{"formula": "tetragonal AgMg2AlTe4", "sg": "I-42m", "xc": "r²SCANh", "calculated least direct gap [eV]": 2.85, "calculated band gap with spin-orbit coupling [eV]": 2.65, "density [g/cm³]": 4.48, "energy above competing phases [meV/atom]": 5}
{"formula": "tetragonal Pt5TlP", "sg": "P4/mmm", "xc": "DFT-r2SCAN", "mean ε2 of the transitions between bands from 800 to 2500 nm": 35.5, "mean absorption of a small sphere in water from 700 to 1350 nm [μm² per μm³]": 3.5, "mean absorption of a small sphere in water from 400 to 700 nm [μm² per μm³]": 12.6}
{"formula": "monoclinic Ba2Zn2Ge3", "sg": "C2/m", "xc": "DFT-r2SCAN", "formation energy [eV/atom]": -0.40}
{"formula": "tetragonal In2AsP", "sg": "P-4m2", "xc": "DFT-r2SCAN", "volume [Å³/atom]": 27.1}
{"formula": "MnSn(BO3)2", "sg": "R-3", "xc": "DFT-r2SCAN", "shear modulus [GPa]": 72, "Young's modulus [GPa]": 188}
{"formula": "tetragonal SrV4O9", "sg": "P4/n", "xc": "r²SCAN+U", "remark": "without LO-TO splitting", "highest zone-center phonon [cm-1]": 1035}
{"formula": "NiV2O6", "sg": "P-1", "xc": "DFT-r2SCAN", "density [g/cm³]": 4.42, "energy above competing phases [meV/atom]": -4, "cohesive energy [eV/atom]": 5.69}
{"formula": "TiCd", "sg": "P4/nmm", "xc": "G0W0@r²SCAN", "lifetime of electrons at 2 eV by G0W0 [fs]": 5.0, "inelastic mean free path of electrons at 2 eV by G0W0 [nm]": 1.2, "inelastic mean free path of electrons at 5 eV by G0W0 [nm]": 0.8, "lifetime of holes at 2 eV by G0W0 [fs]": 3.5, "inelastic mean free path of holes at 2 eV by G0W0 [nm]": 1.5}
{"formula": "HoFeC2", "sg": "Amm2", "xc": "DFT-r2SCAN", "density [g/cm³]": 8.40, "energy above competing phases [meV/atom]": 25, "states at Fermi level [per eV per atom]": 0.38}
{"formula": "trigonal AgAlS2", "sg": "P3m1", "xc": "DFT-HSE06", "calculated band gap [eV]": 2.85, "experiment": "AgAlS2 (I-42d): band gap = 3.13 eV (single crystal, room-temperature gap)"}
{"formula": "monoclinic In5Te6", "sg": "C2/m", "case": "(110) face", "xc": "r²SCAN+rVV10", "surface energy [J/m2]": 0.40}
{"formula": "monoclinic CsW(PO4)2", "sg": "C2/m", "xc": "DFT-r2SCAN", "formation energy [eV/atom]": -2.35}
{"formula": "monoclinic Al10Si2O19", "sg": "Pm", "xc": "DFT-r2SCAN", "formation energy [eV/atom]": -3.18}
{"formula": "monoclinic Sr3Mg7Ga4", "sg": "C2/m", "xc": "DFT-r2SCAN", "formation energy [eV/atom]": -0.29}
{"formula": "triclinic Pb2B2O5", "sg": "P1", "xc": "r²SCAN+rVV10", "lowest optical vibration at Γ [cm⁻¹]": 43, "highest vibration at Γ, with the longitudinal shift [cm⁻¹]": 1389}
{"formula": "orthorhombic CaMoO3", "sg": "Pnma", "xc": "r²SCAN+U", "bulk modulus [GPa]": 179}